DFT results

## MoN [P63/mmc]
r²SCAN results
modulus of rigidity (G): 225 GPa
elastic modulus (E): 562 GPa
experiment: MoN (P63mc): shear modulus 190 GPa (ultrasonic sound velocities)

## NaFeAlH6 [P312]
r²SCAN results
calculated density: 2.32 g/cm³
energy above the lowest-energy combination of other phases: -48 meV per atom
energy of cohesion: 2.80 eV per atom

## tetragonal CrO(PO4) [P4/n, No. 85]
r2SCAN+U+rVV10 results
modulus of rigidity (G): 47 GPa
elastic modulus (E): 110 GPa

## Y5Ge3 [P63/mcm], (10-12) surface
r²SCAN results
surface energy: 1.2 J m⁻²

## tetragonal Pt3Ge [I4/mcm, No. 140]
r²SCAN results
mean atomic volume: 15 Å³/atom

## tetragonal V8O [P42/mnm, No. 136]
r²SCAN results
net magnetization: 0.0 μB/atom

## Cu2Sn [P63/mmc]
r²SCAN results
calculated density: 8.70 g/cm³
energy of cohesion: 3.47 eV per atom
total density of states (TDOS) at EF: 0.282 per eV per atom

## (111) L12 scandium trialuminide surface
r²SCAN results
surface energy: 1.4 J m⁻²